DFT results

Within vdW-DF2, hcp Y (P63/mmc) is found to have an elastic constant C12 of 25.7 GPa. Experimentally, it has a C12 of 29 GPa.
Within rev-vdW-DF2, rock-salt YSb is found to have an elastic constant C12 of 16.0 GPa and an elastic constant C13 of 16.0 GPa.